Compound, Symmetry, Functional, Remark, Result, observed
CuNiS4, P21/c, GGA-PBE, -, mean atomic volume 15.7 Å3/atom, -
K2Ba4Nb2O11, P1, r²SCAN, -, formation energy from the elements -2.73 eV per atom, -
BiLa3O2S4, P4/nmm, r2SCANh, -, calculated electronic band gap 0.82 eV, -
LuRbO2, R-3m, r²SCAN, -, formation energy from the elements -2.94 eV per atom, -
ScHoO2Cl2, Pmma, r2SCAN+rVV10, -, formation energy from the elements -3.41 eV per atom, -
NbScB4, P6/mmm, r²SCAN, -, net magnetization 0.00 Bohr magnetons per atom, -
FeF3, Pm-3m, HSE, -, calculated minimum direct band gap 5.58 eV; density ρ 3.28 g/cc, "FeF3 (D0_12, R-3c): density 3.52 g/cm³"
NpSe3, P2_1/m, r2SCAN+rVV10, the magnetic order is undecided, net magnetization 0.00 Bohr magnetons per atom, -
perovskite TiFeO3, -, r2SCAN+U, -, formation energy from the elements -2.53 eV per atom, "TiFeO3 (ilmenite, R-3): formation enthalpy -1236.6 kJ/mol (298 K)"
Sn8Mg15Pm, F-43m, r²SCAN, -, mean atomic volume 26.5 Å3/atom, -
LiCl, Pa-3, r2SCAN0, -, formation energy from the elements -2.05 eV per atom, LiCl (Fm-3m): formation enthalpy -408.5 kJ/mol (compiled standard enthalpy)
TiCu2Cl6, R-3, HSE, -, mean atomic volume 26.4 Å3/atom, -